First-principles data

ordered In0.25Ga0.75Te (P3m1) | PBE+D3(BJ) | heat of formation -0.3 eV atom⁻¹
Sb2Se2Te (R-3m), +3% biaxial strain in the (0001) plane, other dimensions held | PBE+D3(BJ) | ΔE vs. the undeformed cell 16.18 meV atom⁻¹ | half-trace of the in-plane stress tensor (compression negative) 2.935 GPa
Pt4Pd2Si3 (Amm2) | PET-MAD-S 1.6 (machine-learned potential) | atomic volume 14 Å3/atom
rock-salt magnesium sulphide (Fm-3m), under biaxial strain of +2.25% in the (111) plane | DFT (PBE) | direction-averaged hole mass m_h (harmonic mean) 0.489 m₀
zinc-blende BP (F-43m) | DFT (PBEsol) (remark: without LO-TO splitting) | maximum zone-center phonon frequency (no LO-TO splitting) 810 cm⁻¹ [lab value: highest zone-centre phonon 794 cm⁻¹ (zinc blende, 300 K, Raman scattering)]
Al7Ga2P3As6 (Cm), -4.5% uniaxial strain along [100] | DFT (PBEsol) | calculated smallest direct gap 1.439 eV
VWO4 (Pnc2) | RPBE | total magnetic moment per atom 0.5 μB/atom
NiAs (P63/mmc), started as wurtzite | DFT (PBEsol) | atomic volume 17 Å3/atom [lab value: volume 14.07 Å³/atom (diffraction)]
GeMn2O4 (Fd-3m) | SevenNet-l3i5 (machine-learned potential) (remark: not the ground state) | G_VRH 52.10 GPa | VRH Young's modulus 140.9 GPa | elastic stiffness coefficient c11 212.4 GPa | elastic stiffness coefficient c12 132.6 GPa | elastic stiffness coefficient c44 62.29 GPa
zinc-blende hafnium mononitride | DFT (PBEsol) | DOS near E_F (about ±0.2 eV) 0.319 states/eV per atom | Fermi velocity averaged over the Fermi surface 7.473 10⁵ m/s
AlGaB2N4 (Cm) | DFT (PBEsol) | direction-averaged hole mass m_h (harmonic mean) 0.690 m₀ | G_VRH 164.5 GPa | VRH Young's modulus 407.6 GPa | ν_H 0.239 | empirically predicted hardness H_V 24.84 GPa
hexagonal lanthanum(III) oxide, under biaxial strain of -1.5% in the (0001) plane | PET-OMAD-S (machine-learned potential) (remark: doubtful: it relaxed to a cell whose proportions differ from the given one's by over 8%) | ΔE vs. the undeformed cell 3.861 meV atom⁻¹ | half-trace of the in-plane stress tensor (compression negative) -1.588 GPa
V2SiN (P4/mmm) | DFT (PBE) (remark: not the ground state) | mass density 5.036 g cm⁻³ | average distance from each atom to its closest neighbor 2.266 Å | lattice parameter a 3.204 Å | lattice parameter c 4.623 Å | mean V-site bond distance (CN = 6) 2.281 Å
palladium disulfide (Pbca), under biaxial strain of -0.8% in the (010) plane | PBE+D3(BJ) | lattice parameter a 5.466 Å | unit cell dimension b 5.590 Å | lattice parameter c 7.060 Å | mass density 5.250 g cm⁻³ | average distance from each atom to its closest neighbor 2.162 Å | smallest first-neighbour distance of palladium 2.336 Å [lab value: PdS2 (Pbca): a = 5.46, b = 5.541, c = 7.531 Å (diffraction, on the paper's own axes); unstrained PdS2 (orthorhombic, Pbca): density 4.71 g/cm³]
AgNi (R-3m) | EAM (force field) | elastic stiffness coefficient c44 33.45 GPa | ν_H 0.367 | polycrystalline longitudinal sound velocity 4.309 km s⁻¹ | transverse sound velocity v_t of the polycrystalline aggregate 1.974 km s⁻¹ | Debye temperature from elastic constants 271.2 K
škáchaite (CoCaC2O6) | DFT (r2SCAN) | max. atomic spin moment m_s 2.720 μB
In2Al2PBi3 (Pmm2) | RPBE (remark: doubtful: it includes the strain energy of another functional's geometry) | heat of formation 0.0 eV atom⁻¹
TaSiC2 (P3m1), -4.5% uniaxial deformation along [11-20] | DFT (LDA) | calculated band-gap energy 0.0 eV
PZT 50/50 (I4mm), biaxially strained by +2% in the (001) plane, cell otherwise fixed | PET-OMAD-S (machine-learned potential) | ΔE vs. the undeformed cell 10.22 meV atom⁻¹ | half-trace of the in-plane stress tensor (compression negative) 5.838 GPa
B2NP (P-6m2) | DFT (r2SCAN) (remark: doubtful: it includes the strain energy of another functional's geometry) | heat of formation 0.1 eV atom⁻¹
GaScO3 (R3c), -3% uniaxial deformation along [0001] | hybrid DFT (HSE06) | calculated band-gap energy 5.7 eV
ordered W0.5Mo0.5 (Cmmm) | revPBE | heat of formation 0.0 eV atom⁻¹
Co3In6Al4 (P63/mmc) | DFT (PBE) | atomic volume 18 Å3/atom
low quartz (silicon dioxide), -2% uniaxial deformation along [0001] | PBE0@PBE | calculated band-gap energy 8.5 eV [lab value: unstrained SiO2 (hexagonal, P3121): band gap 8.9 eV (direct)]
CoZrP (F-43m) | SevenNet-0 (machine-learned potential) | incompressibility 166 GPa
Zn5CdO6 (P3m1) | MACE-MPA-0 (machine-learned potential) | atomic volume 13 Å3/atom
galena (PbS) (Fm-3m), at 1.5 GPa | DFT (r2SCAN) | melting temperature T_m 1521 K [lab value: PbS (Fm-3m) at ambient pressure: melting point 1386 K (CRC Handbook value)]
SnHfSSe3 (P3m1), under biaxial strain of -3% in the (0001) plane | PBE+D3(BJ) | ΔE vs. the undeformed cell 21.19 meV atom⁻¹ | half-trace of the in-plane stress tensor (compression negative) -4.820 GPa
vanadium dioxide (I4_1/amd) | MS2 (remark: doubtful: it includes the strain energy of another functional's geometry) | heat of formation -2.5 eV atom⁻¹ [lab value: V2O4 (alpha, P21/c): formation enthalpy -1427.2 kJ/mol (298 K)]
matlockite-type SrFBr | DFT (PBE) (remark: without LO-TO splitting) | maximum zone-center phonon frequency (no LO-TO splitting) 278 cm⁻¹
AgIn3As2Se2 (P-4m2) | DFT (PBEsol) | incompressibility 55 GPa
YSeH (P-6m2), -2.4% uniaxial deformation along [11-20] | PET-OMAD-S+D3(BJ) (machine-learned potential) | atomic volume 15 Å3/atom